With r2SCAN+rVV10, we obtain for rock-salt PbSe (Fm-3m) (remark: without LO-TO splitting) a maximum zone-center phonon frequency (no LO-TO splitting) of 44 cm-1. Measurements on it find a zone-centre TO phonon of 5.4 meV (far-infrared reflection).
With BLYP, we obtain for BN (F-43m) (remark: without LO-TO splitting) a maximum zone-center phonon frequency (no LO-TO splitting) of 1000 cm-1. In the lab, BN (F-43m) shows a highest zone-centre phonon of 1055 cm⁻¹ (zinc blende, UV Raman).
With optB88-vdW, we obtain for orthorhombic PdSe2 (Pbca) (remark: without LO-TO splitting) a maximum zone-center phonon frequency (no LO-TO splitting) of 243 cm-1. In experiments on it, the highest zone-centre phonon is 271.5 cm⁻¹ (orthorhombic puckered pentagonal layered, 300 K, Raman).
With r²SCAN, we obtain for zero-dimensional perovskite Cs4PbBr6 (remark: without LO-TO splitting) a maximum zone-center phonon frequency (no LO-TO splitting) of 122 cm-1. Experimentally, Cs4PbBr6 (R-3c) has a highest zone-centre phonon of 126 cm⁻¹ (film, Raman spectroscopy).
With r2SCAN+D4, we obtain for rutile-type RuO2 (remark: without LO-TO splitting) a maximum zone-center phonon frequency (no LO-TO splitting) of 716 cm-1. When RuO2 (P42/mnm) is measured, the highest zone-centre phonon is 716 cm⁻¹ (rutile, single crystal, B2g, highest of Raman-active modes only, Raman scattering).
Calculations on oldhamite (CaS) with PET-MAD, harmonic, on a structure that the potential relaxed and DFT didn't (remark: without LO-TO splitting) yield a maximum zone-center phonon frequency (no LO-TO splitting) of 226 cm-1. Experimentally, it has a highest zone-centre phonon of 229 cm⁻¹ (single crystal, infrared reflection).
Calculations on anatase (TiO2) with GGA-PBEsol (remark: without LO-TO splitting) yield a maximum zone-center phonon frequency (no LO-TO splitting) of 618 cm-1. Experimentally, it has a highest zone-centre phonon of 639 cm⁻¹ (anatase, powder, Raman).
With B3LYP, we obtain for Ti3AlC2 (P63/mmc) (remark: without LO-TO splitting) a maximum zone-center phonon frequency (no LO-TO splitting) of 667 cm-1. When it is measured, the highest zone-centre phonon is 663 cm⁻¹ (by Raman scattering).
Calculations on ZrSnS3 (Pnma) with HSEsol (remark: without LO-TO splitting) yield a maximum zone-center phonon frequency (no LO-TO splitting) of 347 cm-1. In experiments on it, the highest zone-centre phonon is 331.5 cm⁻¹ (single crystal, 5 K, Raman).
With vdW-DF3-opt2, we obtain for CsCl-type TlI (Pm-3m) (remark: without LO-TO splitting) a maximum zone-center phonon frequency (no LO-TO splitting) of 35 cm-1. Experimentally, it has a zone-centre TO phonon of 53 cm⁻¹ (CsCl type, infrared absorption).
With B3LYP, we obtain for WOCl4 (I4) (remark: it relaxed far from the starting structure; without LO-TO splitting) a maximum zone-center phonon frequency (no LO-TO splitting) of 891 cm-1.
With vdW-DF2, we obtain for scheelite SrWO4 (I41/a) (remark: without LO-TO splitting) a maximum zone-center phonon frequency (no LO-TO splitting) of 871 cm-1. As measured, it has a highest zone-centre phonon of 921 cm⁻¹ (room-temperature Raman scattering).
With HSEsol, we obtain for wurtzite AlN (remark: without LO-TO splitting) a maximum zone-center phonon frequency (no LO-TO splitting) of 751 cm-1. In the lab, AlN (F-43m) shows a highest zone-centre phonon of 646 cm⁻¹ (film, infrared spectroscopic ellipsometry).
With PBEsol, harmonic, on the crystal relaxed again in that, we obtain for chalcopyrite CuInS2 (I-42d) (remark: without LO-TO splitting) a maximum zone-center phonon frequency (no LO-TO splitting) of 320 cm-1. Measurements on it find a highest zone-centre phonon of 328 cm⁻¹ (infrared spectroscopy).
With HSE, we obtain for stibnite Sb2S3 (Pnma) (remark: without LO-TO splitting) a maximum zone-center phonon frequency (no LO-TO splitting) of 360 cm-1.
With r2SCAN+rVV10, we obtain for zinc-blende ZnSe (F-43m) (remark: without LO-TO splitting) a maximum zone-center phonon frequency (no LO-TO splitting) of 209 cm-1. Measurements on ZnSe (F-43m) find a highest zone-centre phonon of 205 cm⁻¹ (zinc blende, powder, 300 K, Raman scattering).
With GGA-PBE, we obtain for B1 MnO (remark: without LO-TO splitting) a maximum zone-center phonon frequency (no LO-TO splitting) of 257 cm-1. Experimentally, it has a highest zone-centre phonon of 267 cm⁻¹ (295 K, infrared reflectivity).
With GGA-PBEsol, we obtain for cubic Ag2MoO4 (remark: without LO-TO splitting) a maximum zone-center phonon frequency (no LO-TO splitting) of 838 cm-1. As measured, it has a highest zone-centre phonon of 873 cm⁻¹ (powder, micro-Raman).
Calculations on spinel ZnCr2S4 with LAK (remark: without LO-TO splitting) yield a maximum zone-center phonon frequency (no LO-TO splitting) of 378 cm-1.
Calculations on Ag2WO4 (Pnn2) with HSE (remark: without LO-TO splitting) yield a maximum zone-center phonon frequency (no LO-TO splitting) of 923 cm-1. When Ag2WO4 (Fd-3m) is measured, the highest zone-centre phonon is 912 cm⁻¹ (powder, micro-Raman).
Calculations on C (Fd-3m) with r2SCAN+D4 (remark: without LO-TO splitting) yield a maximum zone-center phonon frequency (no LO-TO splitting) of 1330 cm-1. Experimentally, C (Fd-3m) has a highest zone-centre phonon of 1332 cm⁻¹ (diamond, single crystal, Raman).
With vdW-DF-cx, we obtain for Ba2CuTeO6 (C2/m) (remark: without LO-TO splitting) a maximum zone-center phonon frequency (no LO-TO splitting) of 654 cm-1.
With HSE06+D3, we obtain for BiCu3S3 (P212121) (remark: without LO-TO splitting) a maximum zone-center phonon frequency (no LO-TO splitting) of 367 cm-1. When BiCu3S3 (P212121) is measured, the highest zone-centre phonon is 331 cm⁻¹ (film, Raman).
Calculations on magnetite (Fe3O4) (Fd-3m) with PET-OMat, harmonic, on a structure that the potential relaxed and DFT didn't (remark: without LO-TO splitting) yield a maximum zone-center phonon frequency (no LO-TO splitting) of 913 cm-1. Experiment gives Fe3O4 (Fd-3m) a highest zone-centre phonon of 670 cm⁻¹ (cubic spinel (above Verwey transition), single crystal, 150 K, polarized Raman scattering).
Calculations on T′-Nd2CuO4 with r2SCAN+U (remark: without LO-TO splitting) yield a maximum zone-center phonon frequency (no LO-TO splitting) of 513 cm-1. Experiment gives it a highest zone-centre phonon of 511 cm⁻¹ (tetragonal T' structure, single crystal, infrared reflectivity).
Calculations on corundum-type Mg4Ta2O9 with vdW-DF2 (remark: without LO-TO splitting) yield a maximum zone-center phonon frequency (no LO-TO splitting) of 770 cm-1. As measured, it has a highest zone-centre phonon of 823 cm⁻¹ (powder, 84 K, Raman scattering).
Calculations on galena (PbS) with revPBE (remark: negative for an imaginary frequency, though too near zero to be told from a real one; without LO-TO splitting) yield a maximum zone-center phonon frequency (no LO-TO splitting) of -1 cm-1. When it is measured, the highest zone-centre phonon is 65 cm⁻¹ (at 300 K).
Calculations on α-Ge with revTPSS (remark: without LO-TO splitting) yield a maximum zone-center phonon frequency (no LO-TO splitting) of 292 cm-1. Experiment gives it a highest zone-centre phonon of 300.7 cm⁻¹ (diamond, single crystal, 298 K, Raman scattering).
With r²SCAN, we obtain for alpha-MoO3 (Pnma) (remark: without LO-TO splitting) a maximum zone-center phonon frequency (no LO-TO splitting) of 1059 cm-1. When it is measured, the highest zone-centre phonon is 996 cm⁻¹ (orthorhombic alpha, 300 K, micro-Raman).
Calculations on spinel ZnFe2O4 (Fd-3m) with r2SCAN0 (remark: without LO-TO splitting) yield a maximum zone-center phonon frequency (no LO-TO splitting) of 706 cm-1. Measurements on ZnFe2O4 (Fd-3m) find a highest zone-centre phonon of 647 cm⁻¹ (spinel, 300 K, Raman spectroscopy).
With r2SCANh, we obtain for orthorhombic K2SO4 (remark: without LO-TO splitting) a maximum zone-center phonon frequency (no LO-TO splitting) of 1186 cm-1. Experiment gives K2SO4 (Pnma) a highest zone-centre phonon of 1146 cm⁻¹ (powder, Raman).
With vdW-DF-cx, we obtain for 1T-ZrS2 (remark: without LO-TO splitting) a maximum zone-center phonon frequency (no LO-TO splitting) of 324 cm-1. Experiment gives it a highest zone-centre phonon of 335 cm⁻¹ (Raman at room temperature).